Calculated properties

* CaPtZnGa (space group #160): GGA-PBEsol density of states within about 0.2 eV of the Fermi level 0.470 states/eV per atom, mean Fermi velocity 5.839 10⁵ m/s
* BaCuPbO4 (space group #107), under biaxial strain of +2.25% in the (100) plane: GGA-PBEsol density of states within about 0.2 eV of the Fermi level 0.407 states/eV per atom, energy relative to the unstrained cell 6.094 meV/atom
* Hf2CN (space group #166): r²SCAN density of states within about 0.2 eV of the Fermi level 0.216 states/eV per atom, mean Fermi velocity 9.320 10⁵ m/s
* Cu6InSn (space group #123): LDA (VWN) (remark: doubtful) density of states within about 0.2 eV of the Fermi level 0.328 states/eV per atom
* V3Al (space group #223): GGA-PBE density of states within about 0.2 eV of the Fermi level 1.929 states/eV per atom
* MnVAsP (space group #156), at 4.5 gigapascals: optB86b-vdW density of states within about 0.2 eV of the Fermi level 0.711 states/eV per atom, mean Fermi velocity 2.263 10⁵ m/s, spin polarisation near the Fermi level 6.85 %, largest spin moment on one atom 1.651 μB
* ZrSi2C2Sn (space group #44): optB88-vdW density of states within about 0.2 eV of the Fermi level 0.449 states/eV per atom
* W5Mo2 (space group #69), +2.25% biaxial strain parallel to (100), zero out-of-plane strain: GGA-PBE density of states within about 0.2 eV of the Fermi level 0.514 states/eV per atom, energy relative to the unstrained cell 33.51 meV/atom, mean in-plane stress, positive in tension 14.08 GPa
* HfMo3N4 (space group P-3m1), -1.5% biaxial strain in the (0001) plane: r²SCAN density of states within about 0.2 eV of the Fermi level 0.339 states/eV per atom, energy relative to the unstrained cell 9.441 meV/atom, mean in-plane stress, positive in tension -9.707 GPa
* NbMoPt6 (space group #187), uniaxial [0001] strain of +2%: r²SCAN density of states within about 0.2 eV of the Fermi level 0.511 states/eV per atom, energy relative to the unstrained cell 6.054 meV/atom, uniaxial stress, positive in tension 6.269 GPa
* In2GaAs2Sb (space group #164), under biaxial strain of -1.6% in the (0001) plane: GGA-PBE density of states within about 0.2 eV of the Fermi level 0.470 states/eV per atom, mean in-plane stress, positive in tension -1.114 GPa
* TiMoN2 (space group P63/mmc), at 4 GPa: GGA-PBEsol density of states within about 0.2 eV of the Fermi level 0.583 states/eV per atom
* Fe2CoNi (space group #187): MS2 density of states within about 0.2 eV of the Fermi level 0.947 states/eV per atom, mean Fermi velocity 2.740 10⁵ m/s, spin polarisation near the Fermi level -66.60 %, largest spin moment on one atom 2.522 μB
* PdNi3 (space group #166): WC density of states within about 0.2 eV of the Fermi level 1.613 states/eV per atom, mean Fermi velocity 2.575 10⁵ m/s, spin polarisation near the Fermi level -77.23 %, largest spin moment on one atom 0.713 μB
* Hf3Zr2N5 (space group R-3m), at 8 GPa: MS2 density of states within about 0.2 eV of the Fermi level 0.313 states/eV per atom
* Nb2WMo2 (space group #12), +2.4% [010] uniaxial strain, lateral dimensions fixed: PW91 density of states within about 0.2 eV of the Fermi level 0.545 states/eV per atom
* LaNi2B2C (lanthanum nickel borocarbide) (space group #139): rSCAN density of states within about 0.2 eV of the Fermi level 0.353 states/eV per atom
* VPbO4 (space group #65): LAK (remark: not the ground state) density of states within about 0.2 eV of the Fermi level 0.045 states/eV per atom, spin polarisation near the Fermi level 57.71 %, largest spin moment on one atom 0.965 μB
* ordered W0.25Mo0.75Ru (space group #187): WC density of states within about 0.2 eV of the Fermi level 0.909 states/eV per atom
* Ta2MoN3 (space group P-6): PW91 density of states within about 0.2 eV of the Fermi level 0.441 states/eV per atom
* WTi3Si2Ge2 (space group #6), under biaxial strain of -2.4% in the (001) plane: GGA-PBEsol (remark: doubtful: the average over energy may be far from the value at the Fermi level itself, and can even change the other way) density of states within about 0.2 eV of the Fermi level 0.475 states/eV per atom
* marcasite-type nickel diarsenide, under biaxial strain of +1.6% in the (001) plane: WC density of states within about 0.2 eV of the Fermi level 0.425 states/eV per atom, energy relative to the unstrained cell 4.465 meV/atom, mean in-plane stress, positive in tension 2.546 GPa
* Mg (magnesium) (space group #229): revPBE density of states within about 0.2 eV of the Fermi level 0.420 states/eV per atom, mean Fermi velocity 11.60 10⁵ m/s
* NiAs-type manganese bismuth: r²SCAN density of states within about 0.2 eV of the Fermi level 0.352 states/eV per atom, mean Fermi velocity 6.987 10⁵ m/s, spin polarisation near the Fermi level 21.46 %, largest spin moment on one atom 4.067 μB [experiment: ordered moment = 3.5 μB (single crystal, for Mn, 300 K, single-crystal neutron diffraction)]